rigid-ion Morse (force field) run on manganese metagermanate in R3c (remark: not the ground state; doubtful) finished: single-crystal elastic constant C44 = 108.5 GPa, ν_VRH = 0.270, longitudinal wave velocity of the polycrystalline aggregate = 7.886 km s⁻¹, v_t (polycrystal) = 4.428 km s⁻¹, elastic-constant Debye temperature T_D = 681.8 K [experiment: MnGeO3 (ilmenite structure, R-3): longitudinal speed of sound = 6.96 km/s (polycrystal), transverse speed of sound = 3.61 km/s (polycrystal); MnGeO3 (orthopyroxene (enstatite type), Pbca): Debye temperature = 230 K (calorimetric, from heat capacity between 15.6 and 29 K)]
CHGNet 0.3.0 (machine-learned potential) run on NiCr3O6 in R3 (remark: not the ground state) finished: single-crystal elastic constant C44 = 66.84 GPa, ν_VRH = 0.325, longitudinal wave velocity of the polycrystalline aggregate = 6.410 km s⁻¹, v_t (polycrystal) = 3.265 km s⁻¹, elastic-constant Debye temperature T_D = 504.0 K
SevenNet-0 (machine-learned potential) run on AlGaP2 in R3m finished: single-crystal elastic constant C44 = 26.13 GPa, ν_VRH = 0.332, estimated Vickers hardness (empirical correlation) = 4.431 GPa, longitudinal wave velocity of the polycrystalline aggregate = 6.080 km s⁻¹, v_t (polycrystal) = 3.049 km s⁻¹, elastic-constant Debye temperature T_D = 369.8 K
PET-MAD-S 1.6 (machine-learned potential) run on GeSiC2 in P63mc finished: single-crystal elastic constant C44 = 142.9 GPa
MACE-MPA-0 (machine-learned potential) run on Ge7Sn in P3m1 finished: single-crystal elastic constant C44 = 30.29 GPa
optB86b-vdW run on face-centered cubic palladium finished: single-crystal elastic constant C44 = 72.24 GPa [experiment: C44 = 71.6 GPa (fcc)]
PET-OMat-S (machine-learned potential) run on In4BSb5 in R3m finished: single-crystal elastic constant C44 = 18.08 GPa, ν_VRH = 0.322, estimated Vickers hardness (empirical correlation) = 2.566 GPa, longitudinal wave velocity of the polycrystalline aggregate = 3.440 km s⁻¹, v_t (polycrystal) = 1.764 km s⁻¹, elastic-constant Debye temperature T_D = 183.8 K
MACE-MPA-0 (machine-learned potential) run on SnGe4Si in P3m1 finished: single-crystal elastic constant C44 = 26.66 GPa, ν_VRH = 0.297, estimated Vickers hardness (empirical correlation) = 4.583 GPa, longitudinal wave velocity of the polycrystalline aggregate = 4.625 km s⁻¹, v_t (polycrystal) = 2.486 km s⁻¹, elastic-constant Debye temperature T_D = 284.0 K
LDA run on vanadium dibromide in P-3m1 (remark: not the ground state) finished: single-crystal elastic constant C44 = 9.01 GPa, maximum local spin moment = 3.122 Bohr magnetons, ν_VRH = 0.274
PET-MAD-S 1.6 (machine-learned potential) run on BiY2P3 in P-6m2 finished: single-crystal elastic constant C44 = 37.44 GPa
PET-OMat-S (machine-learned potential) run on BaNa2NBr in P4/mmm, in the Na2BaNI lattice finished: single-crystal elastic constant C44 = 16.77 GPa
MACE-MPA-0 (machine-learned potential) run on Nb2TaCN2 in P-6m2 finished: single-crystal elastic constant C44 = 76.18 GPa, ν_VRH = 0.342, longitudinal wave velocity of the polycrystalline aggregate = 6.882 km s⁻¹, v_t (polycrystal) = 3.375 km s⁻¹, elastic-constant Debye temperature T_D = 506.1 K
GFN1-xTB (tight binding) run on InGa3N3As in P3m1 finished: single-crystal elastic constant C44 = 25.20 GPa, ν_VRH = 0.318, estimated Vickers hardness (empirical correlation) = 4.890 GPa, longitudinal wave velocity of the polycrystalline aggregate = 4.651 km s⁻¹, v_t (polycrystal) = 2.401 km s⁻¹, elastic-constant Debye temperature T_D = 315.7 K
PBEsol run on Fe3NiN in Pm-3m finished: single-crystal elastic constant C44 = 61.18 GPa, maximum local spin moment = 2.247 Bohr magnetons, ν_VRH = 0.293, longitudinal wave velocity of the polycrystalline aggregate = 5.720 km s⁻¹, v_t (polycrystal) = 3.095 km s⁻¹, elastic-constant Debye temperature T_D = 473.2 K
PBEsol run on bcc wolfram finished: single-crystal elastic constant C44 = 152.2 GPa, directionally averaged bare plasma frequency = 7.766 eV, direction-averaged resistivity scaling figure of merit (ρ_0λ) = 7.970 10⁻¹⁶ Ω m², ν_VRH = 0.293, longitudinal wave velocity of the polycrystalline aggregate = 5.256 km s⁻¹, v_t (polycrystal) = 2.845 km s⁻¹ [experiment: C44 = 157 GPa (single crystal, 298 K), plasma energy = 6.2 eV (295 K, Drude fit), Poisson's ratio = 0.28 (wire), longitudinal speed of sound = 5220 m/s, or 5.22 km/s (298 K, annealed), transverse speed of sound = 2890 m/s (298 K, annealed); W (Im-3m): product of resistivity and mean free path = 10.1 10⁻¹⁶ Ω m² (film, by Fuchs' model, Fuchs-Sondheimer fit of resistivity against thickness)]
SevenNet-0 (machine-learned potential) run on CrNdLaO4 in I4mm finished: single-crystal elastic constant C44 = 38.65 GPa, ν_VRH = 0.306, longitudinal wave velocity of the polycrystalline aggregate = 5.819 km s⁻¹, v_t (polycrystal) = 3.079 km s⁻¹, elastic-constant Debye temperature T_D = 418.1 K
PET-OMat-S (machine-learned potential) run on PbSi4C5 in I-4 finished: single-crystal elastic constant C44 = 188.6 GPa, ν_VRH = 0.183, longitudinal wave velocity of the polycrystalline aggregate = 8.307 km s⁻¹, v_t (polycrystal) = 5.175 km s⁻¹, elastic-constant Debye temperature T_D = 746.8 K
rigid-ion Morse (force field) run on CuAlO2 in R3m finished: single-crystal elastic constant C44 = 36.80 GPa, ν_VRH = 0.396, longitudinal wave velocity of the polycrystalline aggregate = 6.993 km s⁻¹, v_t (polycrystal) = 2.902 km s⁻¹, elastic-constant Debye temperature T_D = 464.0 K
SevenNet-0 (machine-learned potential) run on Nb2TaP3 in P-3m1 finished: single-crystal elastic constant C44 = 43.34 GPa
PBEsol run on Mn2MoSi in Fm-3m finished: single-crystal elastic constant C44 = 128.3 GPa, ν_VRH = 0.305, longitudinal wave velocity of the polycrystalline aggregate = 7.411 km s⁻¹, v_t (polycrystal) = 3.925 km s⁻¹, elastic-constant Debye temperature T_D = 575.1 K
LDA run on Li3Cd in Fm-3m finished: single-crystal elastic constant C44 = 26.79 GPa, ν_VRH = 0.322
PBEsol run on PdFe3N in Pm-3m finished: single-crystal elastic constant C44 = 88.67 GPa, maximum local spin moment = 2.500 Bohr magnetons, ν_VRH = 0.303, longitudinal wave velocity of the polycrystalline aggregate = 6.303 km s⁻¹, v_t (polycrystal) = 3.352 km s⁻¹, elastic-constant Debye temperature T_D = 501.8 K
PBE run on fluorite-type Al2Cu in Fm-3m finished: single-crystal elastic constant C44 = 62.52 GPa, ν_VRH = 0.262, longitudinal wave velocity of the polycrystalline aggregate = 6.563 km s⁻¹, v_t (polycrystal) = 3.726 km s⁻¹, elastic-constant Debye temperature T_D = 487.1 K [experiment: Al2Cu (I4/mcm): Poisson's ratio = 0.34, Debye temperature = 402 K (single crystal, from elastic constants, pulse-echo-overlap elastic constants at 4.2 K)]
MACE-MPA-0 (machine-learned potential) run on AlInS3 in R3c finished: single-crystal elastic constant C44 = 25.19 GPa, ν_VRH = 0.327, longitudinal wave velocity of the polycrystalline aggregate = 5.553 km s⁻¹, v_t (polycrystal) = 2.818 km s⁻¹, elastic-constant Debye temperature T_D = 347.3 K
PET-OMat-S (machine-learned potential) run on CuPt-ordered Ga2PAs in R3m finished: single-crystal elastic constant C44 = 38.34 GPa, ν_VRH = 0.233, estimated Vickers hardness (empirical correlation) = 6.454 GPa, longitudinal wave velocity of the polycrystalline aggregate = 5.184 km s⁻¹, v_t (polycrystal) = 3.059 km s⁻¹, elastic-constant Debye temperature T_D = 358.5 K
PET-MAD-S 1.6 (machine-learned potential) run on Sc2AlN3 in P4/mmm finished: single-crystal elastic constant C44 = 196.6 GPa, ν_VRH = 0.168, longitudinal wave velocity of the polycrystalline aggregate = 10.24 km s⁻¹, v_t (polycrystal) = 6.463 km s⁻¹, elastic-constant Debye temperature T_D = 969.9 K
PET-OMat-S (machine-learned potential) run on Zn2Hg3MgTe6 in P3m1 finished: single-crystal elastic constant C44 = 12.58 GPa, ν_VRH = 0.318, longitudinal wave velocity of the polycrystalline aggregate = 2.987 km s⁻¹, v_t (polycrystal) = 1.544 km s⁻¹, elastic-constant Debye temperature T_D = 158.8 K
PET-OMat-S (machine-learned potential) run on ZrTiN2 in P4/mmm finished: single-crystal elastic constant C44 = 109.5 GPa, ν_VRH = 0.275, longitudinal wave velocity of the polycrystalline aggregate = 8.308 km s⁻¹, v_t (polycrystal) = 4.626 km s⁻¹, elastic-constant Debye temperature T_D = 689.1 K
PET-OMat-S (machine-learned potential) run on Bi2Pd2ZrSr in R3m finished: single-crystal elastic constant C44 = 25.47 GPa, ν_VRH = 0.290, longitudinal wave velocity of the polycrystalline aggregate = 3.330 km s⁻¹, v_t (polycrystal) = 1.811 km s⁻¹, elastic-constant Debye temperature T_D = 202.2 K
PET-OMat-S (machine-learned potential) run on Pt3N in P6322 finished: single-crystal elastic constant C44 = 40.34 GPa, ν_VRH = 0.451, longitudinal wave velocity of the polycrystalline aggregate = 3.719 km s⁻¹, v_t (polycrystal) = 1.115 km s⁻¹, elastic-constant Debye temperature T_D = 157.1 K
MEAM (force field) run on Co3Cr in R-3m finished: single-crystal elastic constant C44 = 55.34 GPa, ν_VRH = 0.356, longitudinal wave velocity of the polycrystalline aggregate = 5.875 km s⁻¹, v_t (polycrystal) = 2.779 km s⁻¹, elastic-constant Debye temperature T_D = 416.0 K
PET-OMAD-S (machine-learned potential) run on Al2In2SbAs3 in R3m finished: single-crystal elastic constant C44 = 24.08 GPa, ν_VRH = 0.280, estimated Vickers hardness (empirical correlation) = 4.202 GPa, longitudinal wave velocity of the polycrystalline aggregate = 4.342 km s⁻¹, v_t (polycrystal) = 2.401 km s⁻¹, elastic-constant Debye temperature T_D = 265.1 K